We ran CAM-B3LYP+SOC on rhombohedral Na2SnTeO6 (space group R-3) and found that its computed Eg (direct) is 5.963 eV, its polycrystalline shear modulus in the Voigt-Reuss-Hill approximation is 85.15 GPa, its Hill Young's modulus EH is 218.0 GPa, its elastic stiffness coefficient c11 is 308.7 GPa, its elastic stiffness coefficient c12 is 105.2 GPa and its elastic stiffness coefficient c13 is 98.66 GPa.
We ran PET-OMat-S (machine-learned potential) on Sc2SnP (space group Cmcm) (on the lattice of Sc2GaP) (remark: without LO-TO splitting) and found that its maximum zone-center phonon frequency (no LO-TO splitting) is 397 1/cm.
We ran DFT-HSE06 on tetragonal MgIn2SnN4 (space group I-42m) and found that its computed Eg (direct) is 1.340 eV.
When trigonal YAlP2 (space group P3m1) is calculated with rSCAN, the orientationally averaged effective hole mass (harmonic average) is 1.245 m₀.
When tetragonal Hf3Si2 (space group P4/mbm) (-1% biaxial strain parallel to (110)) is calculated with DFT-HSE06, the computed bandgap energy is 0.00 eV.
When tetragonal MgCu2GeTe4 (space group I-42m) (external pressure of 8 GPa) is calculated with MS2, the volume per atom is 24.8 Å^3/atom.
We ran DFT-r2SCAN on W2SeO5 (space group I4/mmm) and found that its formation energy is -1.70 eV atom⁻¹.
When trigonal InAl3P3N (space group P3m1) is calculated with DFT-PBEsol, the volume per atom is 18.9 Å^3/atom.
When delafossite LaCuO2 (-2.4% biaxial strain parallel to (0001)) is calculated with PBEsol+U, the volume per atom is 17.1 Å^3/atom. As measured, unstrained LaCuO2 (R-3m) has a volume of 18.10 Å³/atom (diffraction).
When monoclinic W2AlGaS8 (space group Cm) (+6.75% shear deformation between [010] and [100]) is calculated with DFT-PBEsol (remark: without LO-TO splitting), the maximum zone-center phonon frequency (no LO-TO splitting) is 443 1/cm.
When 1T-stannic selenide (space group P-3m1) (uniaxial [0001] strain of -1%) is calculated with rev-vdW-DF2, the volume per atom is 26.1 Å^3/atom. When unstrained SnSe2 (P-3m1) is measured, the volume is 25.64 Å³/atom (diffraction).
We ran RPA@r2SCAN on Mg2NiIr (space group Fm-3m) and found that its formation energy is -0.25 eV atom⁻¹.
We ran DFT-HSE06 on monoclinic InGaB2As3Sb (space group Cm) (remark: doubtful) and found that its computed bandgap energy is 0.28 eV.
When tetragonal SrCaAuSb (space group I-4m2) is calculated with WC, the computed bandgap energy is 0.39 eV.
When orthorhombic Eu2Au4ZnGaIn2 (space group C222) is calculated with DFT-r2SCAN, the net spin moment is 1.41 μ_B/atom.
We ran DFT-HSE06 on TaNbWRu3 (space group Pm) and found that its computed bandgap energy is 0.00 eV.
We ran HISS on Nb4MoAl (space group P4/mmm) (remark: without LO-TO splitting) and found that its maximum zone-center phonon frequency (no LO-TO splitting) is 332 1/cm.
We ran DFT-HSE06 on tetragonal BeAg2SiS4 (space group I-4) and found that its computed Eg (direct) is 3.524 eV and its orientationally averaged effective hole mass (harmonic average) is 0.890 m₀.
We ran r2SCAN+rVV10 on orthorhombic germanous oxide (space group Imm2) (external pressure of 2 GPa) and found that its min. optical phonon freq. at Γ (imag. as negative) is 132.8 1/cm.
When trigonal CdHgZn2Se4 (space group P3m1) (external pressure of 2 GPa) is calculated with PET-OMat-S (machine-learned potential), the min. optical phonon freq. at Γ (imag. as negative) is 22.44 1/cm.
We ran DFT-r2SCAN on Ag2ZnSiS2TeSe (space group Cm) and found that its orientationally averaged effective hole mass (harmonic average) is 0.586 m₀, its max. Γ phonon freq. (computed cell) is 451.8 1/cm and its E_mix (ref. Ag2ZnSiS2Te2 and Ag2ZnSiS2Se2, both Fmm2) is -2.653 meV atom⁻¹.
When orthorhombic KNa2P (space group Pmmn) is calculated with PET-OMat-S (machine-learned potential), the bulk modulus K is 16 GPa.
When CdPbAs2 (space group P-4m2) is calculated with vdW-DF2, the Debye temperature from elastic constants is 155.5 K.
We ran DFT-PBEsol on CuPt-ordered GaAlAs2 (external pressure of 1 GPa) and found that its volume per atom is 22.5 Å^3/atom.
We ran DFT-HSE06 on orthorhombic TiWCN (space group Pmn21) and found that its N(E) within ~0.2 eV of EF is 0.622 states/eV per atom.
We ran DFT-r2SCAN on LaWO4 (space group Cmmm) (remark: without LO-TO splitting) and found that its maximum zone-center phonon frequency (no LO-TO splitting) is 801 1/cm.
We ran DFT-HSE06 on Hf6SeS5 (space group P-62m) and found that its computed bandgap energy is 0.00 eV.
When tetragonal MgCd2S2Se (space group I-4m2) is calculated with DFT-r2SCAN, the bulk modulus K is 58 GPa.
When orthorhombic Ga5N4P (space group Imm2) is calculated with PET-OMAD-S (machine-learned potential), the min. optical phonon freq. at Γ (imag. as negative) is 104.4 1/cm.
We ran DFT-PBEsol on BeInAlSe3S (space group P1) and found that its speed of sound (longitudinal, polycrystalline) is 4.299 km s⁻¹, its polycrystalline shear wave velocity is 2.436 km s⁻¹ and its Debye temperature from elastic constants is 284.3 K.
We ran r2SCAN+D3(BJ) on TiZrSnS6 (space group Cm) (+0.8% biaxial strain in the (001) plane) and found that its volume per atom is 22.1 Å^3/atom.
We ran vdW-DF-cx on orthorhombic NbTaAl (space group Imma) and found that its min. optical phonon freq. at Γ (imag. as negative) is 45.06 1/cm.